First-principles data

Within MACE-MPA-0 (machine-learned potential), Hf2YKO6 [Fm-3m] is found to have a lowest q = 0 optical phonon frequency ν_opt (minus sign if imaginary) of -288.9 cm^-1.

Within PBE, AlRu2Ta [P4/mmm] (applied [100]–[001] shear of +1.8%) is found to have a lowest q = 0 optical phonon frequency ν_opt (minus sign if imaginary) of 133.3 cm^-1.

Within PBEsol, Ca2SbI [P3m1] is found to have a lowest q = 0 optical phonon frequency ν_opt (minus sign if imaginary) of 50.50 cm^-1.

Within MACE-MPA-0 (machine-learned potential), potassium iodide [P63/mmc] (at a pressure of 1 GPa) is found to have a lowest q = 0 optical phonon frequency ν_opt (minus sign if imaginary) of 52.13 cm^-1.

Within SevenNet-0 (machine-learned potential), P2TeSe [R-3m] is found to have a lowest q = 0 optical phonon frequency ν_opt (minus sign if imaginary) of -194.8 cm^-1.

Within MACE-MPA-0 (machine-learned potential), Au3RbO2 [P-3m1] is found to have a lowest q = 0 optical phonon frequency ν_opt (minus sign if imaginary) of 36.68 cm^-1.

Within PBEsol, potassium azide [P4/mmm] (with the lattice vectors of RbN3) is found to have a lowest q = 0 optical phonon frequency ν_opt (minus sign if imaginary) of 67.35 cm^-1, an ε_∞ (isotropic average) of 2.340, a directionally averaged long-wavelength refractive index of 1.530 and a birefringence Δn (n_e − n_o) of 0.394. Experiment gives unstrained KN3 (I4/mcm) an electronic permittivity of 2.3 and a size of the birefringence of 0.14 (at 589 nm, approximate value).

Within PBEsol, 4H-zinc sulphide [P63mc] (+0.8% (0001) biaxial strain) is found to have a lowest q = 0 optical phonon frequency ν_opt (minus sign if imaginary) of 55.11 cm^-1.

CuSnO2 [P4mm] was studied in LDA, where its lowest q = 0 optical phonon frequency ν_opt (minus sign if imaginary) equals 157.5 cm^-1.

Within PBEsol, IrLi [P-6m2] (applied [0001]–[11-20] shear of +6.75%) is found to have a lowest q = 0 optical phonon frequency ν_opt (minus sign if imaginary) of 178.2 cm^-1.

Within PET-OMat-S (machine-learned potential), Sr2SiCO6 [R32] (+3% (0001) biaxial strain, out-of-plane dimension fixed) is found to have a lowest q = 0 optical phonon frequency ν_opt (minus sign if imaginary) of 99.46 cm^-1.

Within r2SCAN, Mg6Zn2GaN [P4/mmm] is found to have a lowest q = 0 optical phonon frequency ν_opt (minus sign if imaginary) of -134.7 cm^-1.

Within EAM (force field), B2 AgMg (+3% (001) biaxial strain) is found to have a lowest q = 0 optical phonon frequency ν_opt (minus sign if imaginary) of 214.9 cm^-1.

TaLi2SbO6 [R-3] was studied in MACE-MPA-0 (machine-learned potential), where its lowest q = 0 optical phonon frequency ν_opt (minus sign if imaginary) equals -75.03 cm^-1.

Within PBE, nickel disilicide [Fm-3m] (uniaxial ε_[001] = +2.4%, ε_⊥ = 0) is found to have a lowest q = 0 optical phonon frequency ν_opt (minus sign if imaginary) of 282.0 cm^-1.

Within MACE-MPA-0 (machine-learned potential), NaHF2 [R-3m] (-3.6% uniaxial strain along [0001], other dimensions held) is found to have a lowest q = 0 optical phonon frequency ν_opt (minus sign if imaginary) of 159.5 cm^-1.

Ti3SiS8 [C2/m] was studied in GFN1-xTB (tight binding), where its lowest q = 0 optical phonon frequency ν_opt (minus sign if imaginary) equals 112.4 cm^-1.

Within PET-MAD-S 1.6 (machine-learned potential), AuCuSnBi [P3m1] is found to have a lowest q = 0 optical phonon frequency ν_opt (minus sign if imaginary) of 69.05 cm^-1.

PtIrW2 [Pmm2] was studied in PBE, where its lowest q = 0 optical phonon frequency ν_opt (minus sign if imaginary) equals 99.96 cm^-1.

Within SevenNet-l3i5 (machine-learned potential), ZnMgO2 [P3m1] ([0001] axis strained uniaxially by -2%) is found to have a lowest q = 0 optical phonon frequency ν_opt (minus sign if imaginary) of 133.0 cm^-1.

GaInNSb [Pm] was studied in PET-OMAD-S (machine-learned potential), where its lowest q = 0 optical phonon frequency ν_opt (minus sign if imaginary) equals 40.81 cm^-1.

Sn2Ag [Fm-3m] (with the lattice vectors of IrSn2) was studied in PET-OMat-S (machine-learned potential), where its lowest q = 0 optical phonon frequency ν_opt (minus sign if imaginary) equals 120.6 cm^-1.

CaK2C2O6 [R-3m] (-1% (0001) biaxial strain) was studied in PBE, where its lowest q = 0 optical phonon frequency ν_opt (minus sign if imaginary) equals 56.60 cm^-1, its ε_∞ (isotropic average) equals 2.523, its directionally averaged long-wavelength refractive index equals 1.589 and its birefringence Δn (n_e − n_o) equals -0.173. As measured, unstrained CaK2C2O6 (R-3m) has a refractive index of 1.453 (at 589 nm, along c).

niobium ditelluride [R3m] was studied in rVV10, where its lowest q = 0 optical phonon frequency ν_opt (minus sign if imaginary) equals 91.68 cm^-1.

In2PAs [P-4m2] was studied in PW91, where its lowest q = 0 optical phonon frequency ν_opt (minus sign if imaginary) equals 54.27 cm^-1.

Mn2Fe3Ni5 [P2/m] was studied in MEAM (force field) (remark: doubtful: it relaxed to a cell whose proportions differ from the given one's by over 8%), where its lowest q = 0 optical phonon frequency ν_opt (minus sign if imaginary) equals -44.18 cm^-1.

Within LDA, ZrHfS2Se2 [P-3m1] ([1-100] axis strained uniaxially by +3%) is found to have a lowest q = 0 optical phonon frequency ν_opt (minus sign if imaginary) of 28.00 cm^-1.

WO3 [P4/nmm] (+0.75% uniaxial strain along [001]) was studied in PBEsol, where its lowest q = 0 optical phonon frequency ν_opt (minus sign if imaginary) equals -143.1 cm^-1.

GaIn2AlAs4 [P-42m] was studied in SevenNet-l3i5 (machine-learned potential), where its lowest q = 0 optical phonon frequency ν_opt (minus sign if imaginary) equals 53.18 cm^-1.

wurtzite GaAs [P63mc] (+3.6% uniaxial strain along [11-20]) was studied in Tersoff (force field), where its lowest q = 0 optical phonon frequency ν_opt (minus sign if imaginary) equals 97.65 cm^-1.

Within PET-OMat-S (machine-learned potential), In2BSb3 [I-4m2] is found to have a lowest q = 0 optical phonon frequency ν_opt (minus sign if imaginary) of 37.45 cm^-1.

Within MACE-MPA-0 (machine-learned potential), cubic perovskite cesium lead fluoride (+2% (001) biaxial strain) is found to have a lowest q = 0 optical phonon frequency ν_opt (minus sign if imaginary) of -52.94 cm^-1.